ZrTiO4 in Cmmm, +1.6% biaxial strain in the (100) plane, other dimensions held
functional: PBEsol
remark: without LO-TO splitting
highest-frequency Γ mode without LO–TO splitting: 751 cm^-1
observed: unstrained ZrTiO4 (zirconium titanate, Zr/Ti disordered, Pbcn): highest zone-centre phonon = 790 cm⁻¹ (powder, Raman spectroscopy)

SbNbO₄ in #65, at 4 GPa
functional: PBEsol
remark: without LO-TO splitting
highest-frequency Γ mode without LO–TO splitting: 682 cm^-1

CdLa₂P₂Te in #187
functional: PBE
remark: without LO-TO splitting
highest-frequency Γ mode without LO–TO splitting: 354 cm^-1

Sc₂AlN₃ in #12
functional: PET-OMat-S (machine-learned potential)
remark: without LO-TO splitting
highest-frequency Γ mode without LO–TO splitting: 697 cm^-1

Hf3S5Te, sheet
functional: PET-OMat-S+D3(BJ) (machine-learned potential)
remark: without LO-TO splitting
highest-frequency Γ mode without LO–TO splitting: 312 cm^-1

HfTiN₂ in #123
functional: PBE
remark: without LO-TO splitting
highest-frequency Γ mode without LO–TO splitting: 543 cm^-1

dhcp Al in P63/mmc, at 1.5 GPa
functional: PET-OMAD-S (machine-learned potential)
remark: without LO-TO splitting
highest-frequency Γ mode without LO–TO splitting: 320 cm^-1

MgAl₂ in #164
functional: PET-OMat-S (machine-learned potential)
remark: without LO-TO splitting
highest-frequency Γ mode without LO–TO splitting: 266 cm^-1

cubic boron monophosphide, -2% uniaxial strain along [110]
functional: GFN1-xTB (tight binding)
remark: without LO-TO splitting
highest-frequency Γ mode without LO–TO splitting: 804 cm^-1
observed: unstrained BP (zinc blende, F-43m): highest zone-centre phonon = 794 cm⁻¹ (300 K, Raman scattering)

AgNi2Sn in F-43m
functional: MACE-MPA-0 (machine-learned potential)
remark: without LO-TO splitting
highest-frequency Γ mode without LO–TO splitting: 178 cm^-1

InGaPSb in R3m, -1.5% biaxial strain in the (0001) plane
functional: PBEsol
remark: without LO-TO splitting
highest-frequency Γ mode without LO–TO splitting: 340 cm^-1

PbHgS2 in R3m
functional: r2SCAN+rVV10
remark: without LO-TO splitting
highest-frequency Γ mode without LO–TO splitting: 316 cm^-1

Ru₂Co₃Ag₅ in #187
functional: SevenNet-0 (machine-learned potential)
remark: without LO-TO splitting
highest-frequency Γ mode without LO–TO splitting: 309 cm^-1

InGa₇S₈ in #156
functional: SevenNet-0+D3(BJ) (machine-learned potential)
remark: without LO-TO splitting
highest-frequency Γ mode without LO–TO splitting: 336 cm^-1

2H-tungsten(IV) selenide in #194, +3% biaxial strain in the (0001) plane
functional: PBE+D3(BJ)
remark: without LO-TO splitting
highest-frequency Γ mode without LO–TO splitting: 297 cm^-1
observed: unstrained WSe2 (P63/mmc): highest zone-centre phonon = 310 cm⁻¹ (resonant Raman scattering)

InGa₂PAs₂ in #156, +3% uniaxial strain along [11-20], other dimensions held
functional: PBE
remark: without LO-TO splitting
highest-frequency Γ mode without LO–TO splitting: 305 cm^-1

fcc scandium(II) hydride, +2% biaxial strain in the (001) plane
functional: r2SCAN
remark: without LO-TO splitting
highest-frequency Γ mode without LO–TO splitting: 1213 cm^-1

CdMnS₂ in #164
functional: PBE
remark: not the ground state; without LO-TO splitting
highest-frequency Γ mode without LO–TO splitting: 258 cm^-1

SiH in #164, -2% biaxial strain in the (0001) plane
functional: r2SCAN+D3(BJ)
remark: without LO-TO splitting
highest-frequency Γ mode without LO–TO splitting: 2206 cm^-1

Cu₃S₂Se in #187
functional: MACE-MPA-0 (machine-learned potential)
remark: without LO-TO splitting
highest-frequency Γ mode without LO–TO splitting: 322 cm^-1

half-Heusler yttrium platinum bismuth, +1% uniaxial strain along [111]
functional: PBE
remark: without LO-TO splitting
highest-frequency Γ mode without LO–TO splitting: 153 cm^-1

InAlPAs in #160, +3% biaxial strain in the (0001) plane
functional: r2SCAN
remark: without LO-TO splitting
highest-frequency Γ mode without LO–TO splitting: 359 cm^-1

CuAlTe₂ (copper aluminium ditelluride) in #122, +2.4% uniaxial strain along [110], other dimensions held
functional: PBE
remark: without LO-TO splitting
highest-frequency Γ mode without LO–TO splitting: 297 cm^-1

Hg₄Se₃Te in #156
functional: SevenNet-l3i5 (machine-learned potential)
remark: without LO-TO splitting
highest-frequency Γ mode without LO–TO splitting: 161 cm^-1